Computed values

With DFT-PBEsol, we obtain for GaAlN₂ (#160) (+0.5% uniaxial deformation along [1-100]) a longitudinal acoustic velocity (polycrystalline average) of 8.506 km/s, a S-wave velocity of the polycrystalline material of 4.852 km/s and an elastic Debye temperature θ_D of 722.4 K.
Experiment gives GaSb (F-43m) a longitudinal speed of sound of 4.26 km/s (298 K), a transverse speed of sound of 2.52 km/s and a Debye temperature of 266 K. With rev-vdW-DF2, we obtain for GaSb (gallium antimonide) a longitudinal acoustic velocity (polycrystalline average) of 3.851 km/s, a S-wave velocity of the polycrystalline material of 2.174 km/s and an elastic Debye temperature θ_D of 231.4 K.
Calculations on TaWTiRu (#216) with MACE-MPA-0 (machine-learned potential) yield a longitudinal acoustic velocity (polycrystalline average) of 5.281 km/s, a S-wave velocity of the polycrystalline material of 2.407 km/s and an elastic Debye temperature θ_D of 321.6 K.
With DFT-PBEsol, we obtain for ZnSiN2 (R-3m) (+0.8% biaxial strain in the (0001) plane) a longitudinal acoustic velocity (polycrystalline average) of 8.301 km/s, a S-wave velocity of the polycrystalline material of 4.576 km/s and an elastic Debye temperature θ_D of 740.0 K.
Measurements on PbSe (Fm-3m) find a longitudinal speed of sound of 3220 m/s (NaCl type), a transverse speed of sound of 1750 m/s (300 K, ultrasonic pulse-echo) and a Debye temperature of 138 K (200 K, calorimetric). With DFT (LDA), we obtain for clausthalite (lead(II) selenide) a longitudinal acoustic velocity (polycrystalline average) of 3.455 km/s, a S-wave velocity of the polycrystalline material of 1.922 km/s and an elastic Debye temperature θ_D of 210.6 K.
As measured, AlP (F-43m) has a Debye temperature of 687 K (300 K). With DFT-PBEsol, we obtain for zinc-blende aluminium phosphide a longitudinal acoustic velocity (polycrystalline average) of 7.933 km/s, a S-wave velocity of the polycrystalline material of 4.419 km/s and an elastic Debye temperature θ_D of 535.9 K.
With DFT-PBEsol, we obtain for TaV₃ (#225) a longitudinal acoustic velocity (polycrystalline average) of 5.053 km/s, a S-wave velocity of the polycrystalline material of 2.017 km/s and an elastic Debye temperature θ_D of 280.9 K.
In the lab, InTe (I4/mcm) at ambient pressure shows a Debye temperature of 169 K (single crystal, calorimetric, T^3 term of the specific heat). Calculations on NaCl-type indium monotelluride (under 6 GPa) with PET-OMAD-S (machine-learned potential) yield a longitudinal acoustic velocity (polycrystalline average) of 3.762 km/s, a S-wave velocity of the polycrystalline material of 1.717 km/s and an elastic Debye temperature θ_D of 193.9 K.
In experiments on FeS2 (Pa-3), the longitudinal speed of sound is 8.021 km/s (pyrite), the transverse speed of sound is 5.166 km/s (pyrite) and the Debye temperature is 630 K (calorimetric, Debye fit near T/theta = 0.3). Calculations on pyrite FeS2 (Pa-3) with PET-OMAD-S (machine-learned potential) yield a longitudinal acoustic velocity (polycrystalline average) of 8.027 km/s, a S-wave velocity of the polycrystalline material of 4.938 km/s and an elastic Debye temperature θ_D of 697.4 K.
With DFT-PBEsol, we obtain for K₄Br₃Cl (#221) a longitudinal acoustic velocity (polycrystalline average) of 3.239 km/s, a S-wave velocity of the polycrystalline material of 1.806 km/s and an elastic Debye temperature θ_D of 184.5 K.
Calculations on erlichmanite (osmium disulfide) with PET-OMAD-S (machine-learned potential) yield a longitudinal acoustic velocity (polycrystalline average) of 6.162 km/s, a S-wave velocity of the polycrystalline material of 3.618 km/s and an elastic Debye temperature θ_D of 488.3 K.
With DFT-PBEsol, we obtain for zinc-blende BeSe (F-43m) (+1.2% uniaxial strain along [110]) a longitudinal acoustic velocity (polycrystalline average) of 5.886 km/s, a S-wave velocity of the polycrystalline material of 3.520 km/s and an elastic Debye temperature θ_D of 451.2 K.